Computed values

formula; space group; case; functional; remark; volume per atom [Å³ per atom]; measured
PbTl2Cl6; #164; -; HSE06; -; 33; -
AlAgS2; #156; -; PET-OMAD-S (machine-learned potential); -; 18; volume 18.14 Å³/atom (diffraction)
HfPt4Se9Te; P3m1; +1.6% biaxial strain in the (0001) plane; GFN1-xTB (tight binding); doubtful: it relaxed to a cell whose proportions differ from the given one's by over 8%; 20; -
Sn3Fe4; #139; -; PBEsol; -; 16; -
Pt2PdMnO6; #65; -; MACE-MPA-0 (machine-learned potential); not the ground state; 12; -
Zn2STe; #156; uniaxial [0001] strain of +3%; Stillinger-Weber (force field); -; 25; -
Co3Ge; #139; -; CHGNet 0.3.0 (machine-learned potential); -; 11; -
Mo2S3Se; #6; -; rVV10; -; 20; -